{"compound": "Zr2Sn", "space_group": "I4/mcm", "method": "PET-MAD-S 1.6 (machine-learned potential)", "remark": "without LO-TO splitting", "top optical phonon [cm⁻¹]": 243}
{"compound": "ordered Hg0.5Zn0.5Se0.5Te0.5", "space_group": "Cc", "method": "DFT-PBEsol", "remark": "without LO-TO splitting", "top optical phonon [cm⁻¹]": 214}
{"compound": "Ti4PtLi", "space_group": "P4/mmm", "system": "(110) in-plane biaxial strain of -0.8%", "method": "DFT-r2SCAN", "lowest optical phonon at the zone centre (negative if imaginary) [cm⁻¹]": 114.0}
{"compound": "BaAgSn", "space_group": "C2", "method": "BEEF-vdW", "density of states within about 0.4 eV of the Fermi level [states/eV per atom]": 0.366}
{"compound": "ordered Ga0.4Sc0.4Al0.2N", "space_group": "R3m", "system": "P = 12 GPa", "method": "DFT-r2SCAN", "remark": "without LO-TO splitting", "top optical phonon [cm⁻¹]": 774}
{"compound": "Li2BaI4", "space_group": "C2/m", "method": "LC-ωPBE", "calculated smallest direct gap [eV]": 9.899, "shear modulus (Hill average) [GPa]": 3.53, "Young's modulus (Hill average) [GPa]": 9.40, "Poisson's ratio (Hill average)": 0.331, "longitudinal speed of sound in a polycrystal [km/s]": 1.940, "transverse speed of sound in a polycrystal [km/s]": 0.975}
{"compound": "β-Ga2Se3", "space_group": "Cc", "method": "DFT-HSE06", "calculated smallest direct gap [eV]": 1.958, "lab value": "band gap 1.98 eV (β, 300 K, electrical)"}
{"compound": "Sr2NbO4", "space_group": "I4/mmm", "system": "+2% [110] uniaxial strain, lateral dimensions fixed", "method": "MACE-MPA-0 (machine-learned potential)", "energy relative to the unstrained cell [meV/atom]": 3.006, "uniaxial stress, positive in tension [GPa]": 3.118}
{"compound": "CoSn2", "space_group": "I4/mcm", "system": "ε_[100] = -1.2%, uniaxial", "method": "PET-OMat-S (machine-learned potential)", "volume [Å³ per atom]": 18.5, "lab value": "unstrained CoSn2 (I4/mcm): volume 18.42 Å³/atom (diffraction)"}
{"compound": "BaSr2InO", "space_group": "P4/mmm", "method": "SevenNet-0 (machine-learned potential)", "elastic constant C44 [GPa]": 21.86, "Poisson's ratio (Hill average)": 0.302, "longitudinal speed of sound in a polycrystal [km/s]": 3.908, "transverse speed of sound in a polycrystal [km/s]": 2.079, "elastic Debye temperature [K]": 222.2}
{"compound": "TaAl2", "space_group": "P6_222", "system": "P = 10 GPa", "method": "DFT-r2SCAN", "remark": "without LO-TO splitting", "top optical phonon [cm⁻¹]": 387}
{"compound": "LaAg2Al2", "space_group": "I4/mmm", "method": "PET-MAD-S 1.6 (machine-learned potential)", "remark": "doubtful: it relaxed to a cell whose proportions differ from the given one's by over 8%", "lowest optical phonon at the zone centre (negative if imaginary) [cm⁻¹]": 85.53}
{"compound": "ordered Mg0.75Zn0.25O", "space_group": "Pmmm", "system": "ε_[010] = -2%, uniaxial", "method": "DD-RSH-CAM", "calculated smallest direct gap [eV]": 7.212}
{"compound": "ordered Ga0.5Al0.5As0.5Sb0.5", "space_group": "P3m1", "method": "DFT-PBEsol", "lowest optical phonon at the zone centre (negative if imaginary) [cm⁻¹]": 48.58}
{"compound": "Ti2MoRu", "space_group": "P4/mmm", "method": "rev-vdW-DF2", "lowest optical phonon at the zone centre (negative if imaginary) [cm⁻¹]": 143.9}
{"compound": "ordered Ba0.75Ca0.25HN", "space_group": "I4mm", "method": "TPSS", "calculated band gap [eV]": 1.61}
{"compound": "Rb2CdF2I2", "space_group": "I4/mmm", "system": "-1% biaxial strain in the (001) plane", "method": "DFT-HSE06", "calculated band gap [eV]": 3.64}
{"compound": "NiRu", "space_group": "Pm-3m", "system": "with the lattice vectors of NiMn", "method": "AM05", "calculated band gap [eV]": 0.00}
{"compound": "Rb2ScCl5", "space_group": "P4/mmm", "method": "DFT-r2SCAN", "energy of formation [eV per atom]": -2.39}
{"compound": "Si3CO8", "space_group": "P1", "method": "N12", "remark": "doubtful: it includes the strain energy of another functional's geometry", "energy of mixing from SiO2 and CO2 in the P1 structure [meV/atom]": 46.10}
{"compound": "CsRbAgSb", "space_group": "Ama2", "system": "(001) in-plane biaxial strain of +1.5%", "method": "DFT-HSE06", "calculated smallest direct gap [eV]": 1.709}
{"compound": "ZrAuIn", "space_group": "Cmcm", "method": "DFT-r2SCAN", "volume [Å³ per atom]": 20.4}
{"compound": "Sr4SeSBr4", "space_group": "C2/m", "method": "DFT (LDA)", "remark": "doubtful: it includes the strain energy of another functional's geometry", "energy of mixing from Sr2SeBr2 and Sr2SBr2 in the R-3m structure [meV/atom]": 2.212}
{"compound": "Ni2AuAl", "space_group": "P4/mmm", "system": "with the lattice vectors of Ni2AuGa", "method": "rSCAN", "net moment [μB per atom]": 0.00}
{"compound": "VWMoRu", "space_group": "F-43m", "method": "PET-OMAD-S (machine-learned potential)", "energy of formation [eV per atom]": -0.07}
{"compound": "TiRuO3", "space_group": "R-3", "method": "vdW-DF2", "calculated smallest direct gap [eV]": 0.552}
{"compound": "PbSi3CGe3", "space_group": "Pmm2", "system": "(100) in-plane biaxial strain of +1.2%", "method": "DFT-r2SCAN", "calculated band gap [eV]": 0.00}
{"compound": "KCdPO4", "space_group": "I-4", "method": "MACE-MPA-0+D3(BJ) (machine-learned potential)", "remark": "without LO-TO splitting", "top optical phonon [cm⁻¹]": 968}
{"compound": "Y2S3", "space_group": "C2/m", "method": "DD-PBE0", "calculated band gap [eV]": 2.87, "lab value": "Y2S3 (monoclinic, P21/m): band gap 2.58 eV"}
{"compound": "HfMo2NbN4", "space_group": "Pmm2", "method": "PET-OMat-S (machine-learned potential)", "shear modulus (Hill average) [GPa]": 148.3, "Young's modulus (Hill average) [GPa]": 383.1, "Poisson's ratio (Hill average)": 0.292, "longitudinal speed of sound in a polycrystal [km/s]": 7.054, "transverse speed of sound in a polycrystal [km/s]": 3.826, "elastic Debye temperature [K]": 577.8}
{"compound": "ScInS3", "space_group": "P2_1/m", "method": "HSE06+D3", "remark": "without LO-TO splitting", "top optical phonon [cm⁻¹]": 386}
{"compound": "α-Co", "space_group": "P6_3/mmc", "system": "ε_[1-100] = -2%, uniaxial", "method": "EAM (force field)", "volume [Å³ per atom]": 11.1, "lab value": "unstrained Co (P63/mmc): volume 11.08 Å³/atom (diffraction)"}